{"formula": "RuO2", "sg": "P42/mnm", "case": "-2.25% biaxial strain in the (001) plane, other dimensions held", "xc": "WC", "DOS within ~0.2 eV of EF [states/eV per atom]": 0.536}
{"formula": "trigonal MgZn₂S₃", "sg": "P3m1", "xc": "GGA-PBEsol", "frequency of the lowest Γ-point optical mode (negative values denote imaginary frequencies) [1/cm]": 59.70}
{"formula": "rhombohedral CIN", "sg": "R3m", "case": "under 4 GPa pressure", "xc": "r2SCAN+D3(BJ)", "V/N [Å3/atom]": 20.3}
{"formula": "tetragonal Al₃P₂As", "sg": "I4̄m2", "case": "+1% equibiaxial strain in (001)", "xc": "GGA-PBEsol", "V/N [Å3/atom]": 21.5}
{"formula": "tetragonal AgNi₂VS₄", "sg": "P4̄2m", "case": "uniaxial strain ∥ [110]: -1.2%", "xc": "MACE-MPA-0 (machine-learned potential)", "frequency of the lowest Γ-point optical mode (negative values denote imaginary frequencies) [1/cm]": 45.36}
{"formula": "Cs2SnZn2Te4", "sg": "C2/m", "xc": "r2SCAN+SOC", "remark": "doubtful", "me* [m_e]": 0.35}
{"formula": "GeSi5C5Sn", "sg": "P3m1", "case": "+0.8% biaxial strain in the (0001) plane", "xc": "HSE", "DOS within ~0.4 eV of EF [states/eV per atom]": 0.090}
{"formula": "tetragonal Ba₄LaNd₃N₄", "sg": "I4mm", "xc": "GGA-PBEsol", "magnetic moment per atom [μB per atom]": 0.77}
{"formula": "monoclinic BaHBrCl", "sg": "Pm", "case": "+0.5% equibiaxial strain in (001)", "xc": "r2SCAN+D4", "frequency of the lowest Γ-point optical mode (negative values denote imaginary frequencies) [1/cm]": 47.20, "direction-averaged optical dielectric constant": 3.002, "directionally averaged long-wavelength refractive index": 1.732}
{"formula": "Ti2MoVN4", "sg": "P3m1", "xc": "GGA-PBEsol", "DOS within ~0.2 eV of EF [states/eV per atom]": 0.543, "spin polarization around the Fermi energy [%]": -11.94, "polycrystalline shear modulus in the Voigt-Reuss-Hill approximation [GPa]": 206.6, "Young's modulus E in the Hill approximation [GPa]": 509.4, "elastic stiffness constant C11 [GPa]": 555.4, "elastic stiffness constant C12 [GPa]": 179.0}
{"formula": "SrCaZn4Bi4", "sg": "C2/m", "xc": "r²SCAN", "DOS within ~0.4 eV of EF [states/eV per atom]": 0.066, "largest normal-mode wavenumber at the simulation cell's Brillouin-zone center [1/cm]": 163.4, "mixing energy relative to CaZn₂Bi₂ and SrZn₂Bi₂ in the P3̄m1 structure [meV per atom]": 3.271}
{"formula": "tetragonal Sc₂ZrIn", "sg": "P4/mmm", "case": "-1% equibiaxial strain in (001)", "xc": "PET-OMAD-S (machine-learned potential)", "remark": "doubtful: it relaxed to a cell whose proportions differ from the given one's by over 8%", "E(ε) − E(0) [meV per atom]": 0.302, "mean in-plane stress (negative in compression) [GPa]": -0.304}
{"formula": "orthorhombic ReRh₂", "sg": "Cmcm", "case": "-2% equibiaxial strain in (010)", "xc": "r²SCAN", "cell length a [Å]": 2.649, "cell length b [Å]": 14.40, "c lattice constant [Å]": 4.254, "mass per unit volume [g cm⁻³]": 16.05, "average nearest-neighbor distance [Å]": 2.628, "minimum distance from Re to its nearest neighbors [Å]": 2.639}
{"formula": "tetragonal ordered HgS₀.₅Te₀.₅", "sg": "P4̄m2", "case": "+2% equibiaxial strain in (001)", "xc": "HSE", "calculated band gap [eV]": 0.00}
{"formula": "M-YTaO₄", "sg": "C2/c", "case": "under 4.5 GPa pressure", "xc": "HSE", "calculated minimum vertical band gap [eV]": 5.898, "experimental value": "YTaO4 (C2/c) at ambient pressure: band gap 5.0 eV (transmittance)"}
{"formula": "triclinic Rb₂LiInBr₂Cl₄", "sg": "P1̄", "xc": "r²SCAN", "calculated band gap [eV]": 3.75}